Computed values

In₄NAs₂Sb (No. 82) / LDA (remark: without LO-TO splitting) / highest phonon wavenumber at q = 0 (without LO–TO splitting) 471 1/cm
HgPbSn₂S₃Se (No. 6) / PET-OMAD-S (machine-learned potential) (remark: without LO-TO splitting) / highest phonon wavenumber at q = 0 (without LO–TO splitting) 226 1/cm
BaCuF4 (P4/mbm) / PBE0 (remark: without LO-TO splitting) / highest phonon wavenumber at q = 0 (without LO–TO splitting) 488 1/cm
SrEuIr₄Ge₄ (No. 65) / PBEsol (remark: without LO-TO splitting) / highest phonon wavenumber at q = 0 (without LO–TO splitting) 263 1/cm
ZnPd₂Cu (No. 225), +1.6% biaxial strain in the (110) plane / PBEsol (remark: without LO-TO splitting) / highest phonon wavenumber at q = 0 (without LO–TO splitting) 222 1/cm
Ca₃Tl₃SeS₂Cl₃ (No. 8) / r2SCAN+rVV10 (remark: without LO-TO splitting) / highest phonon wavenumber at q = 0 (without LO–TO splitting) 255 1/cm
ordered Sn₀.₁₂₅Si₀.₈₇₅ (No. 38), +0.75% uniaxial strain along [001] / r²SCAN (remark: without LO-TO splitting) / highest phonon wavenumber at q = 0 (without LO–TO splitting) 494 1/cm
6H-zinc(II) sulfide, at 4.5 GPa / PBEsol (remark: without LO-TO splitting) / highest phonon wavenumber at q = 0 (without LO–TO splitting) 361 1/cm; vs lab value: ZnS (F-43m) at ambient pressure: highest zone-centre phonon = 278 cm⁻¹ (at 16 K, by Raman scattering)